First-principles data

MgFBr [P63/mmc] was studied in r2SCAN, where its mean atomic volume equals 22.9 Å³/atom.
Within Stillinger-Weber (force field), Zn<sub>5</sub>Se<sub>4</sub>Te [I-4m2] is found to have a mean atomic volume of 24.0 Å³/atom.
Within PBEsol, MoCoSi [F-43m] ((001) plane strained biaxially by -3%) is found to have a mean atomic volume of 13.4 Å³/atom.
As measured, LaTiO3 (Pm-3m) has a volume of 12.05 Å³/atom (diffraction). cubic perovskite LaTiO<sub>3</sub> was studied in LDA, where its mean atomic volume equals 11.7 Å³/atom.
TiMoRu<sub>3</sub>Co<sub>3</sub> [P4mm] (at 2 GPa) was studied in r2SCAN, where its mean atomic volume equals 12.6 Å³/atom.
In the lab, unstrained VRu (Pm-3m) shows a volume of 13.37 Å³/atom (diffraction). Within LDA, B2 VRu [Pm-3m] ((001) plane strained biaxially by -1%) is found to have a mean atomic volume of 12.8 Å³/atom.
Zn2InAl3O8 [R-3m] was studied in r2SCAN, where its mean atomic volume equals 10.2 Å³/atom.
SrCaZr<sub>2</sub>O<sub>6</sub> [Imm2] was studied in SevenNet-l3i5 (machine-learned potential), where its mean atomic volume equals 14.0 Å³/atom.
Rb<sub>5</sub>AgTe<sub>3</sub> [P-62m] (at 1 GPa) was studied in MACE-MPA-0 (machine-learned potential), where its mean atomic volume equals 45.4 Å³/atom.
Experiment gives VNi2 (Immm) a volume of 11.57 Å³/atom (diffraction). MoPt2-type VNi<sub>2</sub> was studied in PBEsol, where its mean atomic volume equals 11.0 Å³/atom.
Within PBEsol, Sn<sub>2</sub>GeSi [P3m1] ((0001) plane strained biaxially by -0.75%) is found to have a mean atomic volume of 27.3 Å³/atom.
Hf<sub>3</sub>ZrO<sub>8</sub> [P1] ((001) plane strained biaxially by +1.5%) was studied in PBE, where its mean atomic volume equals 11.6 Å³/atom.
Experiment gives unstrained Zr2Ni (I4/mcm) a volume of 18.47 Å³/atom (diffraction). Within BLYP, C16 Zr<sub>2</sub>Ni [I4/mcm] ((001) plane strained biaxially by +0.8%) is found to have a mean atomic volume of 19.2 Å³/atom.
As measured, Co (Fm-3m) has a volume of 11.17 Å³/atom (diffraction). Within PBEsol, dhcp Co is found to have a mean atomic volume of 10.5 Å³/atom.
Measurements on unstrained SnSe2 (P-3m1) find a volume of 25.64 Å³/atom (diffraction). Within PBE+D3(BJ), 1T-SnSe<sub>2</sub> [P-3m1] (-1.5% uniaxial strain parallel to [1-100]) is found to have a mean atomic volume of 25.4 Å³/atom.
Experimentally, Pd (Fm-3m) has a volume of 14.71 Å³/atom (diffraction). Within PBE, hexagonal close-packed Pd is found to have a mean atomic volume of 15.4 Å³/atom.
In<sub>2</sub>GaAlAs<sub>4</sub> [P-4m2] was studied in SCAN, where its mean atomic volume equals 25.3 Å³/atom.
Within LDA, Sn<sub>3</sub>Ge<sub>4</sub>C [P3m1] ((10-10) plane strained biaxially by -1.5%) is found to have a mean atomic volume of 22.2 Å³/atom.
Within Stillinger-Weber (force field), HgCdSeTe [R3m] is found to have a mean atomic volume of 30.7 Å³/atom.
Experimentally, unstrained LiTaO3 (R3c) has a volume of 10.56 Å³/atom (diffraction). Within PBEsol, LiTaO3 [R-3c] (-1% uniaxial strain along [0001]) is found to have a mean atomic volume of 10.6 Å³/atom.
Within PBE, Cs<sub>4</sub>PtPdF<sub>12</sub> [R-3m] is found to have a mean atomic volume of 21.8 Å³/atom.
Within vdW-DF-cx, Cr<sub>3</sub>GaO [Pm-3m] (at 15 GPa) is found to have a mean atomic volume of 10.4 Å³/atom.
Within PBEsol, BaZrIn<sub>6</sub> [P4/mmm] is found to have a mean atomic volume of 25.0 Å³/atom.
Within LDA, GeSi7 [Amm2] (at 1.5 GPa) is found to have a mean atomic volume of 19.5 Å³/atom.
Within MACE-MPA-0 (machine-learned potential), Ba2BiNbO6 [P4/mmm] is found to have a mean atomic volume of 16.4 Å³/atom.
Within PET-MAD-S 1.6 (machine-learned potential), WRuC [R3m] is found to have a mean atomic volume of 11.6 Å³/atom.
Within LDA, PtRu3GeSi3 [Pm] is found to have a mean atomic volume of 13.8 Å³/atom.
As measured, unstrained InTe (Fm-3m) has a volume of 29.22 Å³/atom (diffraction). Within PBE+D3(BJ), InTe [P-6m2] ((0001) plane strained biaxially by -0.75%) is found to have a mean atomic volume of 34.4 Å³/atom.
Within PBEsol, ZrSc<sub>3</sub>N<sub>4</sub> [Pm-3m] is found to have a mean atomic volume of 11.3 Å³/atom.
Within optB86b-vdW, AlGaN<sub>2</sub> [P3m1] is found to have a mean atomic volume of 11.1 Å³/atom.
Experimentally, AuTeI (P21/c) has a volume of 32.36 Å³/atom (diffraction). Within SevenNet-l3i5+D3(BJ) (machine-learned potential), AuTeI [P2<sub>1</sub>/c] (remark: doubtful: it relaxed to a cell whose proportions differ from the given one's by over 8%) is found to have a mean atomic volume of 30.1 Å³/atom.
Within PBEsol, GaBNSb [R3m] (at 12 GPa) is found to have a mean atomic volume of 13.7 Å³/atom.